First-principles data

- GaLaCa3Sb4 (Pmmm): DFT (r2SCAN) volume 31.3 Å³/atom
- InTiC (P3m1): DFT (r2SCAN) volume 15.6 Å³/atom
- TaSi (Pnma), spin-unpolarized: DFT (r2SCAN) volume 15.2 Å³/atom
- ZrZnBa2S5 (Pnma): DFT (r2SCAN) volume 26.5 Å³/atom
- Hf2SrBaN4 (Cmc2_1): DFT (r2SCAN) volume 19.4 Å³/atom
- Al2SiO5 (C2/c): SCAN volume 8.4 Å³/atom; vs lab value: Al2SiO5 (P-1): volume 9.17 Å³/atom (298 K, diffraction)
- Cu3Ni (Pm-3m): DFT (r2SCAN) volume 11.1 Å³/atom
- Zr2CuN3 (R3m): DFT (r2SCAN) volume 14.4 Å³/atom
- WTi2O6 (P-1): r2SCAN+U volume 12.1 Å³/atom
- Cr2Y2S5 (P2/c): r2SCAN+rVV10 volume 19.7 Å³/atom
- Mo2P (Fm-3m): DFT (r2SCAN) volume 15.6 Å³/atom
- Ca6Ti5VN12 (Pmm2): DFT (r2SCAN) volume 13.2 Å³/atom